Calculated properties

When CsCN3O6 (P21/c) is calculated with r²SCAN, the formation energy is -0.41 eV per atom.
When BaAg6Si2 (P4/mmm) is calculated with r²SCAN, the field gradient Vzz (Ba) is 2.61 ×10²¹ V/m², the field gradient's asymmetry (Ba) is 0.00, the quadrupole coupling size (Ba) is 14.9 MHz, the highest NQR line (Ba) is 7.45 MHz, the field gradient Vzz (Si) is 2.43 ×10²¹ V/m² and the field gradient's asymmetry (Si) is 0.00.
When Fe5Se4 (I4/m) is calculated with r²SCAN, the states at the Fermi level per eV per atom of its element (Fe 3d) is 0.46 and the states at the Fermi level per eV per atom of its element (Se 4p) is 0.24.
We ran r²SCAN on orthorhombic neodymium gallium oxide and found that its shear modulus is 89.8 GPa, its Young's modulus is 232 GPa, its Poisson ratio is 0.29, its density is 7.52 g/cm³, its hydrostatic bulk modulus is 185 GPa and its universal anisotropy index is 0.22. When it is measured, the shear modulus is 92.4 GPa (77 K, ultrasonic elastic constants), the density is 7.57 g/cm³ (orthorhombic, single crystal) and the bulk modulus is 190 GPa (77 K, ultrasonic elastic constants).